DFT results

* GaTeCl in Pnnm, No. 58, 2D form, 3 layers thick: PBE+D3 ionization potential 6.55 eV
* CdZn4S5 (cadmium zinc sulfide) in R3m, No. 160, (11-20) slab, film thickness 3.8 Å: PBEsol ionization potential 6.15 eV
* magnesium phosphide in P-3m1, No. 164, (11-20) slab, film thickness 10.3 Å: vdW-DF-cx ionization potential 4.25 eV
* MgPbO2 (magnesium lead oxide) in P4/nmm, No. 129, (100) slab, film thickness 8.0 Å: vdW-DF-cx ionization potential 4.50 eV
* MgZnTe2 (magnesium zinc telluride) in P3m1, No. 156, (11-20) slab, film thickness 13.4 Å: PW91 ionization potential 5.57 eV
* RbBSe3 in P2_1/c, No. 14, (010) slab, film thickness 12.3 Å: PBEsol ionization potential 3.80 eV
* beta-Ag2Te in P21/c, (010) surface, 6.8 Å film: PBE ionization potential 4.82 eV
* HgZnTe2 in P3m1, (11-20) surface, 4.5 Å film: PBE ionization potential 5.46 eV
* InGaO3 in R-3, (0001) surface, 14.1 Å film: PBE0@PBE ionization potential 7.85 eV
* Hf2TiS6 (hafnium titanium sulfide) in C2/m, No. 12, 2D form, 2 layers thick: optB86b-vdW ionization potential 6.25 eV
* K6Cl5Br in P2/m, No. 10, (110) slab, film thickness 11.8 Å: PBE+D3 ionization potential 5.17 eV
* rhombohedral lithium niobate in R3c, No. 161, (11-20) slab, film thickness 7.7 Å: HSE06@PBE ionization potential 8.32 eV
* wurtzite CdS in P63mc, (10-10) surface, 7.1 Å film: r2SCAN ionization potential 6.19 eV [measured: CdS (P63mc): ionisation energy = 7.26 eV (photoemission)]
* 3R-silver gallium oxide, (11-20) slab, film thickness 4.5 Å: LDA ionization potential 5.73 eV
* monoclinic gallium(III) sulfide, (010) slab, film thickness 13.1 Å: HSE06@PBE ionization potential 6.86 eV
* wurtzite indium antimonide, (10-10) slab, film thickness 8.0 Å: r2SCAN ionization potential 4.80 eV [measured: InSb (F-43m): ionisation energy = 4.8 eV (sum of gap and electron affinity)]